First-principles data

According to HSE06@PBE, neutral V(Te) in hexagonal ordered GaTe₀.₅Se₀.₅ (space group P-6m2) (simulation box of 32 atoms) has a calculated maximum gap around the Fermi energy of 0.492 eV and a calculated energy gap between occupied and unoccupied states of 0.492 eV. In the lab, GaTe0.5Se0.5 (alloy, monoclinic, C2/m) shows a band gap of 1.8 eV (nanostructure, photoluminescence). At the optB86b-vdW level, defect stannite zinc indium selenide shows a calculated maximum gap around the Fermi energy of 0.764 eV and a calculated energy gap between occupied and unoccupied states of 0.764 eV. In the lab, ZnIn2Se4 (I-42m) shows a band gap of 1.82 eV (film, 293 K, optical absorption).